{"formula": "ordered Hf0.75Zr0.25O2", "sg": "No. 25", "case": "-1% uniaxial deformation along [001]", "xc": "DFT-LDA", "lattice parameter a [Å]": 3.541, "b [Å]": 7.080, "c [Å]": 5.034, "density ρ [g cm⁻³]": 9.931, "average nearest-neighbour interatomic distance [Å]": 2.059, "shortest Zr nearest-neighbour distance [Å]": 2.071}
{"formula": "W2AlN3", "sg": "Immm", "case": "at 12 GPa", "xc": "DFT (PBE)", "DOS near EF (about ±0.2 eV) [states/eV per atom]": 0.248}
{"formula": "rocksalt titanium carbide", "sg": "No. 225", "case": "4 GPa", "xc": "DFT (PBEsol)", "lattice parameter a [Å]": 4.274, "density ρ [g cm⁻³]": 5.095, "average nearest-neighbour interatomic distance [Å]": 2.137, "shortest C nearest-neighbour distance [Å]": 2.137, "maximum first-shell bond length around carbon [Å]": 2.137, "ΔV/V0 [%]": -1.451, "measured": "TiC (Fm-3m) at ambient pressure: a = 4.32 Å; TiC (cubic, Fm-3m) at ambient pressure: density = 4.9 g/cm³"}
{"formula": "ScGaAl4N6", "sg": "Cm", "xc": "DFT (PBE)", "atomic volume [A^3/atom]": 11.4}
{"formula": "wurtzite aluminum nitride", "sg": "No. 186", "case": "5 GPa", "xc": "HSE06 hybrid DFT", "calculated band gap Eg [eV]": 5.78, "measured": "AlN (wurtzite, P63mc) at ambient pressure: band gap = 6.02 eV (298 K)"}
{"formula": "Bi2CuAgNi4", "sg": "No. 6", "xc": "PET-OMat-S (machine-learned potential)", "remark": "doubtful: it relaxed to a cell whose proportions differ from the given one's by over 8%", "bulk modulus [GPa]": 86}
{"formula": "δ-niobium nitride", "case": "8 GPa", "xc": "r2SCAN meta-GGA", "atomic volume [A^3/atom]": 10.5, "measured": "NbN (Fm-3m) at ambient pressure: volume = 10.57 Å³/atom (diffraction)"}
{"formula": "MoCoBa2O6", "sg": "No. 225", "case": "+2% (001) biaxial strain", "xc": "r2SCAN meta-GGA", "spin polarization near EF [%]": -100, "largest atomic spin magnetic moment [μB]": 2.721, "measured": "unstrained MoCoBa2O6 (Fm-3m): ordered moment = 2 μB (for Co, 4 K, neutron diffraction)"}
{"formula": "molybdenum disulphide", "case": "nanosheet, isotropic in-plane strain of +2.4%", "xc": "DFT (PBE)", "electron affinity χ [eV]": 4.70}
{"formula": "Os2TiMgC4", "sg": "No. 99", "xc": "DFT-LDA", "DOS near EF (about ±0.2 eV) [states/eV per atom]": 0.486}
{"formula": "Zr2N2S", "sg": "No. 194", "case": "+1.5% shear, axes [1-100] and [11-20]", "xc": "DFT-LDA", "effective mass of electrons [m₀]": 0.42}
{"formula": "CuAl2-type iron distannide", "case": "(110)-layered antiferromagnetic order", "xc": "WC", "remark": "doubtful: it includes the strain energy of another functional's geometry", "energy difference E − E(FM start) [meV per Fe atom]": -30.87}
{"formula": "MnCdTe2", "sg": "No. 65", "case": "(100) biaxial strain, ε∥ = +2%, ε⊥ = 0", "xc": "DFT (PBEsol)", "largest atomic spin magnetic moment [μB]": 4.457}
{"formula": "ZnCoTe2", "sg": "No. 160", "case": "uniaxial [1-100] strain of +3%, laterally clamped", "xc": "DFT (PBEsol)", "net spin moment [μB per atom]": 0.42}
{"formula": "Na6CS", "sg": "No. 187", "xc": "PET-MAD-S 1.6 (machine-learned potential)", "E_f [eV per atom]": 0.04}
{"formula": "SnCsClI2", "sg": "No. 123", "case": "4 GPa", "xc": "DFT (PBE)", "calculated band gap Eg [eV]": 0.00}
{"formula": "B3PAs2", "sg": "No. 44", "case": "+2.4% (100) biaxial strain", "xc": "r2SCAN meta-GGA", "energy difference ΔE with respect to the unstrained lattice [meV atom⁻¹]": 17.65, "⟨σ∥⟩ (tension positive) [GPa]": 8.748}
{"formula": "Sn3Au6Gd3Si2", "sg": "No. 59", "xc": "PBE+U", "lattice parameter a [Å]": 4.469, "b [Å]": 13.44, "c [Å]": 9.991}
{"formula": "B3AsSb2", "sg": "P3m1", "xc": "DFT (PBE)", "effective mass of electrons [m₀]": 0.34}
{"formula": "Cd5MgS3Se3", "sg": "P3m1", "xc": "r2SCAN meta-GGA", "bulk modulus [GPa]": 55}
{"formula": "cubic calcium fluoride", "case": "+0.5% uniaxial deformation along [001]", "xc": "DFT (PBE)", "remark": "without LO-TO splitting", "ω_max(Γ) [cm⁻¹]": 308, "measured": "unstrained CaF2 (fluorite, Fm-3m): highest zone-centre phonon = 320 cm⁻¹ (Raman spectroscopy)"}
{"formula": "CuMnSb", "sg": "I-4m2", "xc": "rSCAN", "DOS near EF (about ±0.4 eV) [states/eV per atom]": 0.196, "largest atomic spin magnetic moment [μB]": 4.145, "measured": "CuMnSb (F-43m): ordered moment = 3.4 μB (for Mn, 10 K, time-of-flight neutron powder diffraction refinement)"}
{"formula": "HfFe2SrO6", "sg": "No. 155", "xc": "PET-OMat-S (machine-learned potential)", "remark": "not the ground state", "lowest q = 0 optical phonon frequency ν_opt (minus sign if imaginary) [cm⁻¹]": -229.1}
{"formula": "SiC", "sg": "P-6m2", "xc": "rev-vdW-DF2", "atomic volume [A^3/atom]": 9.1, "measured": "SiC (R3m): volume = 10.33 Å³/atom (diffraction)"}